{"formula": "Mg₃ZnO₄", "sg": "#221", "xc": "PBEsol", "remark": "doubtful: it includes the strain energy of another functional's geometry", "energy relative to the R-3m phase [meV/atom]": -5.54}
{"formula": "Ti₂PtPdSi₂", "sg": "#31", "case": "(100) biaxial strain, ε_∥ = +3%, ε_⊥ = 0", "xc": "PBE", "calculated E_gap [eV]": 0.00}
{"formula": "B1 caesium bromide", "xc": "PBEsol", "calculated E_gap [eV]": 4.33, "expt.": "CsBr (Pm-3m): band gap 7.3 eV"}
{"formula": "MgZnSe₂", "sg": "#8", "case": "uniaxial strain ∥ [001]: +2.4%", "xc": "PBEsol", "atomic volume [Å³ per atom]": 24.4}
{"formula": "Hf₂TiTe₆", "sg": "#164", "xc": "r2SCAN", "calculated E_gap [eV]": 0.00}
{"formula": "sphalerite (zinc monosulfide)", "xc": "revPBE+D3(BJ)", "calculated direct gap E_g,dir [eV]": 2.338, "expt.": "band gap 3.7 eV (zincblende, 300 K)"}
{"formula": "K₂TaNbO₆", "sg": "#99", "case": "+0.8% (001) biaxial strain", "xc": "PET-MAD-S 1.6+D3(BJ) (machine-learned potential)", "strain-induced change in total energy [meV/atom]": 1.786, "average of the two in-plane principal stresses (tension taken as positive) [GPa]": 2.787}
{"formula": "HfZrSi₂O₈", "sg": "#12", "xc": "r2SCAN", "mass density [g/cc]": 4.927, "mean nearest-neighbour distance [Å]": 1.778, "unit-cell parameter a [Å]": 14.63, "b-axis lattice constant [Å]": 3.044, "c lattice constant [Å]": 6.873, "β (conventional cell) [degrees]": 92.02}
{"formula": "WMoSe₂Te₂", "sg": "#187", "xc": "PW91", "m_e* [m₀]": 0.70}
{"formula": "cobalt ditelluride", "sg": "#194", "xc": "SevenNet-l3i5 (machine-learned potential)", "remark": "doubtful: it includes the strain energy of another functional's geometry", "formation energy from the elements [eV atom⁻¹]": -0.08, "expt.": "CoTe2 (Pnnm): formation enthalpy -19.5 kcal/mol (measured at 603-723 K, corrected to 298 K with estimated heat capacity change, emf cell)"}
{"formula": "ScIn₂AlO₆", "sg": "#146", "xc": "RPBE", "remark": "doubtful: it includes the strain energy of another functional's geometry", "formation energy from the elements [eV atom⁻¹]": -2.16}
{"formula": "ZrTeSe", "sg": "#156", "xc": "PET-MAD-S 1.6 (machine-learned potential)", "remark": "doubtful: it includes the strain energy of another functional's geometry", "formation energy from the elements [eV atom⁻¹]": -1.30}
{"formula": "CdHfSi2O7", "sg": "C2", "case": "-2.4% biaxial strain in the (100) plane", "xc": "HSE06@PBE", "calculated E_gap [eV]": 5.48}
{"formula": "Sb₄S₃Te₃", "sg": "#10", "xc": "HSE06", "remark": "doubtful: the k-points may have missed a band edge, or a crossing of bands", "calculated direct gap E_g,dir [eV]": 0.239}
{"formula": "Nb₄CN₃", "sg": "#156", "case": "ordered, space group P3m1, 12% unlike pairs", "xc": "r2SCAN", "mass density [g/cc]": 7.987, "mean nearest-neighbour distance [Å]": 2.195, "unit-cell parameter a [Å]": 3.117, "c lattice constant [Å]": 21.04}
{"formula": "HfSnSi2O8", "sg": "P2", "case": "+1% biaxial strain in the (010) plane", "xc": "PBE", "atomic volume [Å³ per atom]": 11.4}
{"formula": "GaAlN2", "sg": "P3m1", "case": "+0.75% biaxial strain in the (11-20) plane", "xc": "PET-OMat-S (machine-learned potential)", "strain-induced change in total energy [meV/atom]": 1.481, "average of the two in-plane principal stresses (tension taken as positive) [GPa]": 2.856}
{"formula": "chromium heminitride", "sg": "#162", "case": "keeping the Ta₂N lattice", "xc": "LDA", "total magnetic moment per atom [Bohr magnetons per atom]": 0.24}
{"formula": "WMoO₆", "case": "2D slab, biaxial in-plane strain ε = +1%", "xc": "LDA", "remark": "doubtful: the gap is so narrow that the bands may be crossed or inverted", "calculated E_gap [eV]": 0.02}
{"formula": "BaSrTi2O6", "sg": "P4/mmm", "case": "+3% uniaxial strain along [001], other dimensions held", "xc": "rigid-ion Morse (force field)", "strain-induced change in total energy [meV/atom]": 7.460, "applied uniaxial stress (σ > 0 for tension) [GPa]": 6.100}
{"formula": "cubic calcium titanium trioxide", "xc": "RPBE", "calculated direct gap E_g,dir [eV]": 2.354, "expt.": "CaTiO3 (orthorhombic perovskite, Pnma): smallest direct gap 3.5 eV (Gamma-Gamma, approximate)"}
{"formula": "GeSn3O4", "case": "sheet", "xc": "PBE", "valence band maximum below the vacuum level [eV]": 5.27}
{"formula": "GeSi₃", "sg": "#115", "case": "-1.5% (100) biaxial strain", "xc": "PBE", "wavenumber of the lowest-lying optical phonon at the Brillouin zone centre (negative if imaginary) [1/cm]": 115.9}
{"formula": "YFeNi₄C₈", "sg": "#216", "case": "keeping the YFeNi₄O₈ lattice", "xc": "PBE", "N(E) within ~0.4 eV of E_F [states/eV per atom]": 0.459}
{"formula": "fluorite-type CoSi2", "sg": "Fm-3m", "case": "+4.5% shear strain between [110] and [001]", "xc": "GFN1-xTB (tight binding)", "strain-induced change in total energy [meV/atom]": 4.935, "shear stress [GPa]": 2.476}
{"formula": "Se", "sg": "P3121", "xc": "PBE+D3(BJ)+SOC", "remark": "without LO-TO splitting", "top zone-centre optical mode [1/cm]": 198, "expt.": "highest zone-centre phonon 237 cm⁻¹ (trigonal, A1 Raman)"}
{"formula": "niobium-three-tin", "sg": "#221", "case": "-1% (111) biaxial strain", "xc": "PBE", "atomic volume [Å³ per atom]": 18.6, "expt.": "unstrained Nb3Sn (Pm-3n): volume 18.33 Å³/atom (diffraction)"}
{"formula": "Ag₂CuIn", "sg": "#156", "case": "at a pressure of 4 GPa", "xc": "LDA", "N(E) within ~0.4 eV of E_F [states/eV per atom]": 0.299}
{"formula": "FeCo₂Ni", "sg": "#99", "xc": "EAM (force field)", "remark": "without LO-TO splitting", "top zone-centre optical mode [1/cm]": 312}
{"formula": "Sn₂SrTi₃O₉", "sg": "#65", "case": "at a pressure of 4 GPa", "xc": "LDA", "atomic volume [Å³ per atom]": 11.4}
{"formula": "B1 lithium chloride", "case": "at a pressure of 6 GPa", "xc": "revPBE+D3(BJ)", "calculated direct gap E_g,dir [eV]": 7.432, "expt.": "LiCl (Fm-3m) at ambient pressure: band gap 9.4 eV"}
{"formula": "AgV2Sb3", "sg": "P-4m2", "xc": "r2SCAN", "total magnetic moment per atom [Bohr magnetons per atom]": 0.38}